Simulation summary

Crystal, Space group, Case, measured, Functional, Calculated energy band gap [eV]
Cr₂MnB₄, #71, -, -, r2SCAN, 0.00
CrHfTaO₆, #149, -, -, PBE, 1.92
NaInTe2, I-42d, start: r²SCAN, -, GW (G0W0 from r2SCAN), 2.57
YVGe, #129, -, -, r2SCAN, 0.00
InGaCm₂O₆, #14, -, -, HSE06, 4.29
PoO₂, #60, spin-unpolarized, -, r2SCANh, 3.47
Cs₅AuSn₄, #82, -, -, HSE06, 1.09
NaCaBN₂, #63, -, -, HSE06, 3.07
In₂SiF₆, #225, -, -, HSE06, 4.69
Ba₂VO₄, #139, -, -, HSE06, 2.70
Hf₃Se₂S₄, #164, -, -, HSE06, 0.92
RbCuFeF₇, #8, -, -, r2SCAN+U, 1.67
Ra₂PdTeO₆, #225, -, -, HSE06, 1.43
MnGaO₃, #9, -, -, r2SCAN+U, 0.45
Ba₂CdBi₂, #72, -, -, HSE06, 0.48
Mg₂ZrBr₆, #164, -, -, r2SCAN+rVV10, 0.00
BeMoO₄, #152, -, -, r2SCAN, 4.55
CsGaI₄, #216, -, -, r2SCAN+rVV10, 2.34
BaNiFeF₇, #74, -, -, PBE, 0.78
Li₄TiO₄, #129, -, -, HSE06, 4.71
YFe₃Pt₂, #191, -, -, PBE, 0.00
CaNiGe, #62, -, -, PBE, 0.00
NiO, P63/mmc, -, "NiO (rock salt, Fm-3m): band gap 3.7 eV", HSE06, 4.38
cinnabar-type HgSe, -, -, HgSe (F-43m): band gap 0.0 eV (zero-gap material), r2SCAN+D4, 1.17
Ca2HfZrO6, P21/c, -, -, r2SCAN, 4.71
GaTaO4, P21, -, "GaTaO4 (P2/c): band gap 4.61 eV (powder, diffuse reflectance)", DD-r2SCANH with spin-orbit coupling, 5.33
BaFeBO₄, #173, -, -, r2SCAN+U+rVV10, 3.11
LaPdAs, P63/mmc, -, -, HSE06, 0.00
K₂Ba₂OTe₂, #139, -, -, HSE06, 2.55
cubic Ba₂YTaO₆, -, -, "band gap 4.6 eV (powder, diffuse reflectance)", PBE, 3.46
AgAuBr2, C2/m, -, -, HSE06, 2.47
Cs3PO4, Cc, -, -, PBE, 3.50